First-principles data

Within r2SCAN, Zr8O2N3 [C2/m, no. 12] (remark: metallic, and in good metals electrons carry most of the heat) is found to have a κe (Wiedemann–Franz, 300 K) of 9.1 W/(m K), a ratio of bulk to shear moduli (K/G) of 1.71, a longitudinal wave speed cL of 6.92 km/s, a speed of sound (transverse waves) of 3.96 km/s, an average sound velocity of 4.40 km/s, a Debye temperature of 534 K and a theoretical minimum κL of 1.4 W/(m K).
Within r2SCAN, PaO2 [Fm-3m] (remark: metallic, and in good metals electrons carry most of the heat) is found to have a κe (Wiedemann–Franz, 300 K) of 20 W/(m K), a ratio of bulk to shear moduli (K/G) of 1.99, a longitudinal wave speed cL of 5.81 km/s, a speed of sound (transverse waves) of 3.19 km/s, an average sound velocity of 3.56 km/s, a Debye temperature of 446 K and a theoretical minimum κL of 1.2 W/(m K).
Within r2SCAN, Ni2TiGe [P63/mmc, no. 194] (remark: metallic, and in good metals electrons carry most of the heat) is found to have a κe (Wiedemann–Franz, 300 K) of 18 W/(m K), a ratio of bulk to shear moduli (K/G) of 2.14, a longitudinal wave speed cL of 6.29 km/s, a speed of sound (transverse waves) of 3.38 km/s, an average sound velocity of 3.77 km/s, a Debye temperature of 479 K and a theoretical minimum κL of 1.3 W/(m K).
monoclinic CoGe [C2/m] was studied in r2SCAN (remark: metallic, and in good metals electrons carry most of the heat), where its κe (Wiedemann–Franz, 300 K) equals 49 W/(m K), its ratio of bulk to shear moduli (K/G) equals 1.77, its longitudinal wave speed cL equals 5.93 km/s, its speed of sound (transverse waves) equals 3.37 km/s, its average sound velocity equals 3.75 km/s, its Debye temperature equals 475 K and its theoretical minimum κL equals 1.3 W/(m K). When CoGe (P213) is measured, the Debye temperature is 403 K (calorimetric, T^3 term of the low-temperature heat capacity).
SmB2C2 [P4/mbm] was studied in r2SCAN (remark: metallic, and in good metals electrons carry most of the heat), where its κe (Wiedemann–Franz, 300 K) equals 46 W/(m K), its ratio of bulk to shear moduli (K/G) equals 1.37, its longitudinal wave speed cL equals 7.70 km/s, its speed of sound (transverse waves) equals 4.68 km/s, its average sound velocity equals 5.17 km/s, its Debye temperature equals 698 K and its theoretical minimum κL equals 2.0 W/(m K).
Within r2SCAN, Cu2TiGa [Fm-3m, no. 225] (remark: metallic, and in good metals electrons carry most of the heat) is found to have a κe (Wiedemann–Franz, 300 K) of 40 W/(m K), a ratio of bulk to shear moduli (K/G) of 2.88, a longitudinal wave speed cL of 5.38 km/s, a speed of sound (transverse waves) of 2.62 km/s, an average sound velocity of 2.94 km/s, a Debye temperature of 370 K and a theoretical minimum κL of 1.1 W/(m K).
Within r2SCAN, V6MoRu [P4/mmm] (remark: metallic, and in good metals electrons carry most of the heat) is found to have a κe (Wiedemann–Franz, 300 K) of 60 W/(m K), a ratio of bulk to shear moduli (K/G) of 3.81, a longitudinal wave speed cL of 6.27 km/s, a speed of sound (transverse waves) of 2.76 km/s, an average sound velocity of 3.12 km/s, a Debye temperature of 391 K and a theoretical minimum κL of 1.2 W/(m K).
NbPt6Sn [P4/mmm] was studied in r2SCAN (remark: metallic, and in good metals electrons carry most of the heat), where its κe (Wiedemann–Franz, 300 K) equals 11 W/(m K), its ratio of bulk to shear moduli (K/G) equals 3.36, its longitudinal wave speed cL equals 4.27 km/s, its speed of sound (transverse waves) equals 1.97 km/s, its average sound velocity equals 2.22 km/s, its Debye temperature equals 262 K and its theoretical minimum κL equals 0.72 W/(m K).
Hf4ZrRh [P4/mmm] was studied in r2SCAN (remark: metallic, and in good metals electrons carry most of the heat), where its κe (Wiedemann–Franz, 300 K) equals 15 W/(m K), its ratio of bulk to shear moduli (K/G) equals 2.32, its longitudinal wave speed cL equals 3.94 km/s, its speed of sound (transverse waves) equals 2.06 km/s, its average sound velocity equals 2.31 km/s, its Debye temperature equals 250 K and its theoretical minimum κL equals 0.59 W/(m K).
Ca2PtGe3 [P6/mmm, no. 191] was studied in r2SCAN (remark: metallic, and in good metals electrons carry most of the heat), where its κe (Wiedemann–Franz, 300 K) equals 22 W/(m K), its ratio of bulk to shear moduli (K/G) equals 1.56, its longitudinal wave speed cL equals 4.58 km/s, its speed of sound (transverse waves) equals 2.69 km/s, its average sound velocity equals 2.98 km/s, its Debye temperature equals 318 K and its theoretical minimum κL equals 0.71 W/(m K). As measured, it has a Debye temperature of 305 K (calorimetric, specific heat).
Within r2SCAN+rVV10, Y3Bi2Te [Immm, no. 71] (remark: metallic, and in good metals electrons carry most of the heat) is found to have a charge-carrier thermal conductivity LσT at 300 K calculated with r²SCAN of 31 W/(m K), a ratio of bulk to shear moduli (K/G) of 1.67, a longitudinal wave speed cL of 3.91 km/s, a speed of sound (transverse waves) of 2.26 km/s, an average sound velocity of 2.51 km/s, a Debye temperature of 239 K and a theoretical minimum κL of 0.48 W/(m K).
Sc2SnN [R-3m, no. 166] was studied in r2SCAN (remark: metallic, and in good metals electrons carry most of the heat), where its κe (Wiedemann–Franz, 300 K) equals 42 W/(m K), its ratio of bulk to shear moduli (K/G) equals 1.54, its longitudinal wave speed cL equals 6.30 km/s, its speed of sound (transverse waves) equals 3.72 km/s, its average sound velocity equals 4.12 km/s, its Debye temperature equals 477 K and its theoretical minimum κL equals 1.2 W/(m K).
Within r2SCAN, η-Hf3N2 (remark: metallic, and in good metals electrons carry most of the heat) is found to have a κe (Wiedemann–Franz, 300 K) of 25 W/(m K), a ratio of bulk to shear moduli (K/G) of 1.47, a longitudinal wave speed cL of 5.61 km/s, a speed of sound (transverse waves) of 3.35 km/s, an average sound velocity of 3.71 km/s, a Debye temperature of 459 K and a theoretical minimum κL of 1.2 W/(m K).
Within r2SCAN, Sc3In2Al [P4/mmm, no. 123] (remark: metallic, and in good metals electrons carry most of the heat) is found to have a PBEsol Wiedemann-Franz electronic thermal conductivity κel at 300 K of 25 W/(m K), a ratio of bulk to shear moduli (K/G) of 1.64, a longitudinal wave speed cL of 5.17 km/s, a speed of sound (transverse waves) of 3.00 km/s, an average sound velocity of 3.33 km/s, a Debye temperature of 358 K and a theoretical minimum κL of 0.81 W/(m K).
Within r2SCAN, Ti2TaSn [Cmcm, no. 63] (remark: metallic, and in good metals electrons carry most of the heat) is found to have a κe (Wiedemann–Franz, 300 K) of 12 W/(m K), a ratio of bulk to shear moduli (K/G) of 2.25, a longitudinal wave speed cL of 5.01 km/s, a speed of sound (transverse waves) of 2.65 km/s, an average sound velocity of 2.96 km/s, a Debye temperature of 337 K and a theoretical minimum κL of 0.84 W/(m K).
Within r2SCAN, YSc2Ni3 [P4/mmm] (remark: metallic, and in good metals electrons carry most of the heat) is found to have a κe (Wiedemann–Franz, 300 K) of 58 W/(m K), a ratio of bulk to shear moduli (K/G) of 2.47, a longitudinal wave speed cL of 5.28 km/s, a speed of sound (transverse waves) of 2.71 km/s, an average sound velocity of 3.03 km/s, a Debye temperature of 353 K and a theoretical minimum κL of 0.91 W/(m K).
Within r2SCAN, Y2AgAu3Al4 [P-4m2] (remark: metallic, and in good metals electrons carry most of the heat) is found to have a κe (Wiedemann–Franz, 300 K) of 44 W/(m K), a ratio of bulk to shear moduli (K/G) of 2.72, a longitudinal wave speed cL of 4.40 km/s, a speed of sound (transverse waves) of 2.18 km/s, an average sound velocity of 2.45 km/s, a Debye temperature of 271 K and a theoretical minimum κL of 0.67 W/(m K).
Ca2PtP [Amm2, no. 38] was studied in r2SCAN (remark: metallic, and in good metals electrons carry most of the heat), where its κe (Wiedemann–Franz, 300 K) equals 8.3 W/(m K), its ratio of bulk to shear moduli (K/G) equals 2.12, its longitudinal wave speed cL equals 4.33 km/s, its speed of sound (transverse waves) equals 2.33 km/s, its average sound velocity equals 2.60 km/s, its Debye temperature equals 273 K and its theoretical minimum κL equals 0.62 W/(m K).
RbCu4S3 [P4/mmm] was studied in r2SCAN (remark: metallic, and in good metals electrons carry most of the heat), where its PBEsol Wiedemann-Franz electronic thermal conductivity κel at 300 K equals 11 W/(m K), its ratio of bulk to shear moduli (K/G) equals 2.26, its longitudinal wave speed cL equals 4.03 km/s, its speed of sound (transverse waves) equals 2.12 km/s, its average sound velocity equals 2.38 km/s, its Debye temperature equals 270 K and its theoretical minimum κL equals 0.67 W/(m K).
Within r2SCAN, HfZr3CN3 [Pm-3m, no. 221] (remark: metallic, and in good metals electrons carry most of the heat) is found to have a PBEsol Wiedemann-Franz electronic thermal conductivity κel at 300 K of 56 W/(m K), a ratio of bulk to shear moduli (K/G) of 1.49, a longitudinal wave speed cL of 7.57 km/s, a speed of sound (transverse waves) of 4.50 km/s, an average sound velocity of 4.99 km/s, a Debye temperature of 645 K and a theoretical minimum κL of 1.7 W/(m K).
Nb4NiP [P4/mcc, no. 124] was studied in r2SCAN (remark: metallic, and in good metals electrons carry most of the heat), where its κe (Wiedemann–Franz, 300 K) equals 10 W/(m K), its ratio of bulk to shear moduli (K/G) equals 1.94, its longitudinal wave speed cL equals 6.52 km/s, its speed of sound (transverse waves) equals 3.61 km/s, its average sound velocity equals 4.02 km/s, its Debye temperature equals 479 K and its theoretical minimum κL equals 1.2 W/(m K).
LuNiSi2 [Cmcm] was studied in r2SCAN (remark: metallic, and in good metals electrons carry most of the heat), where its κe (Wiedemann–Franz, 300 K) equals 42 W/(m K), its ratio of bulk to shear moduli (K/G) equals 2.01, its longitudinal wave speed cL equals 5.42 km/s, its speed of sound (transverse waves) equals 2.97 km/s, its average sound velocity equals 3.31 km/s, its Debye temperature equals 396 K and its theoretical minimum κL equals 1.0 W/(m K).
Within r2SCAN, Sc4HfN4 [R-3m, no. 166] (remark: metallic, and in good metals electrons carry most of the heat) is found to have a κe (Wiedemann–Franz, 300 K) of 26 W/(m K), a ratio of bulk to shear moduli (K/G) of 1.72, a longitudinal wave speed cL of 7.03 km/s, a speed of sound (transverse waves) of 4.02 km/s, an average sound velocity of 4.47 km/s, a Debye temperature of 567 K and a theoretical minimum κL of 1.5 W/(m K).
Within r2SCAN, MgPdBi [F-43m, no. 216] (remark: metallic, and in good metals electrons carry most of the heat) is found to have a κe (Wiedemann–Franz, 300 K) of 66 W/(m K), a ratio of bulk to shear moduli (K/G) of 2.87, a longitudinal wave speed cL of 3.71 km/s, a speed of sound (transverse waves) of 1.81 km/s, an average sound velocity of 2.03 km/s, a Debye temperature of 214 K and a theoretical minimum κL of 0.51 W/(m K).
Y2Rh3Si [R-3m, no. 166] was studied in r2SCAN (remark: metallic, and in good metals electrons carry most of the heat), where its κe (Wiedemann–Franz, 300 K) equals 29 W/(m K), its ratio of bulk to shear moduli (K/G) equals 2.62, its longitudinal wave speed cL equals 5.29 km/s, its speed of sound (transverse waves) equals 2.66 km/s, its average sound velocity equals 2.99 km/s, its Debye temperature equals 344 K and its theoretical minimum κL equals 0.89 W/(m K).
Sc3Ni2In3 [P-62m] was studied in r2SCAN (remark: metallic, and in good metals electrons carry most of the heat), where its κe (Wiedemann–Franz, 300 K) equals 22 W/(m K), its ratio of bulk to shear moduli (K/G) equals 1.96, its longitudinal wave speed cL equals 4.88 km/s, its speed of sound (transverse waves) equals 2.69 km/s, its average sound velocity equals 3.00 km/s, its Debye temperature equals 335 K and its theoretical minimum κL equals 0.80 W/(m K).
Within r2SCAN, HfRhCuIn [F-43m, no. 216] (remark: metallic, and in good metals electrons carry most of the heat) is found to have a κe (Wiedemann–Franz, 300 K) of 19 W/(m K), a ratio of bulk to shear moduli (K/G) of 3.39, a longitudinal wave speed cL of 4.40 km/s, a speed of sound (transverse waves) of 2.03 km/s, an average sound velocity of 2.28 km/s, a Debye temperature of 267 K and a theoretical minimum κL of 0.73 W/(m K).
Within r2SCAN+rVV10, rock-salt LaS [Fm-3m, no. 225] (remark: metallic, and in good metals electrons carry most of the heat) is found to have a charge-carrier thermal conductivity LσT at 300 K calculated with r²SCAN of 43 W/(m K), a ratio of bulk to shear moduli (K/G) of 2.08, a longitudinal wave speed cL of 5.06 km/s, a speed of sound (transverse waves) of 2.74 km/s, an average sound velocity of 3.06 km/s, a Debye temperature of 311 K and a theoretical minimum κL of 0.68 W/(m K). In experiments on it, the Debye temperature is 276 K (NaCl type, calorimetric, from specific heat at helium temperatures).
Zr2Ga3 [Fdd2] was studied in r2SCAN (remark: metallic, and in good metals electrons carry most of the heat), where its κe (Wiedemann–Franz, 300 K) equals 18 W/(m K), its ratio of bulk to shear moduli (K/G) equals 1.63, its longitudinal wave speed cL equals 5.53 km/s, its speed of sound (transverse waves) equals 3.21 km/s, its average sound velocity equals 3.56 km/s, its Debye temperature equals 405 K and its theoretical minimum κL equals 0.97 W/(m K).
Within r2SCAN, Y2Fe17C3 [R-3m, no. 166] (remark: metallic, and in good metals electrons carry most of the heat) is found to have a PBEsol Wiedemann-Franz electronic thermal conductivity κel at 300 K of 7.8 W/(m K), a ratio of bulk to shear moduli (K/G) of 1.88, a longitudinal wave speed cL of 6.11 km/s, a speed of sound (transverse waves) of 3.41 km/s, an average sound velocity of 3.80 km/s, a Debye temperature of 487 K and a theoretical minimum κL of 1.3 W/(m K).
SrScZn2Ga2 [P-3m1] was studied in r2SCAN (remark: metallic, and in good metals electrons carry most of the heat), where its κe (Wiedemann–Franz, 300 K) equals 28 W/(m K), its ratio of bulk to shear moduli (K/G) equals 1.35, its longitudinal wave speed cL equals 4.80 km/s, its speed of sound (transverse waves) equals 2.93 km/s, its average sound velocity equals 3.24 km/s, its Debye temperature equals 350 K and its theoretical minimum κL equals 0.78 W/(m K).
Within r2SCAN, YTiN2 [R-3m] (remark: metallic, and in good metals electrons carry most of the heat) is found to have a κe (Wiedemann–Franz, 300 K) of 35 W/(m K), a ratio of bulk to shear moduli (K/G) of 1.42, a longitudinal wave speed cL of 8.58 km/s, a speed of sound (transverse waves) of 5.17 km/s, an average sound velocity of 5.71 km/s, a Debye temperature of 749 K and a theoretical minimum κL of 2.0 W/(m K).